Sn (P63/mmc) by PET-OMat-S (machine-learned potential) -> shear modulus (Hill average) 18.29 GPa, Young's modulus (Hill average) 46.69 GPa, elastic constant C11 61.75 GPa, elastic constant C12 26.29 GPa, elastic constant C13 17.24 GPa, elastic constant C33 68.58 GPa [observed: Sn (I41/amd): shear modulus 18.4 GPa (cast), Young's modulus 50 GPa]
Ba2IrN6 (Fm-3m) by MS-PBEl -> density of states within about 0.2 eV of the Fermi level 1.242 states/eV per atom
Pd7Cu2 (C2/m) by MACE-MPA-0 (machine-learned potential) -> lowest optical phonon at the zone centre (negative if imaginary) 94.80 cm⁻¹
WFePt6 (P4/mmm) by HISS -> volume 15 Å³ per atom
C2H9N4O4Sb (Cc) by HSE06+D3 -> mean electron effective mass 1.72 electron masses
BaSrSnS4 (I4mm) by DFT (PBEsol) -> hole mass (harmonic mean over directions) 0.798 m_e
Sc6SiC2I6 (C2/m) by HSE06+D3(BJ) -> calculated band gap 0.8 eV
CaNiO2 (P4/mmm), at 4 GPa by r²SCAN-L (remark: doubtful) -> mean Fermi velocity 2.234 10⁵ m/s, spin polarisation near the Fermi level -49.40 %, largest spin moment on one atom 0.186 μB
MoPt (Pmma) by revTPSS -> density of states within about 0.2 eV of the Fermi level 0.723 states/eV per atom, mean Fermi velocity 3.736 10⁵ m/s
Ba6SnO8 (Fm-3m), -3% isotropic strain within the (001) plane by hybrid DFT (HSE06) -> calculated band gap 2.8 eV
Y2ReRu2 (Immm) by DFT (r2SCAN) -> elastic Debye temperature 266.6 K
TiAu4 (Pnma) by DFT (PBEsol) (remark: without LO-TO splitting) -> highest zone-center phonon frequency 218 cm⁻¹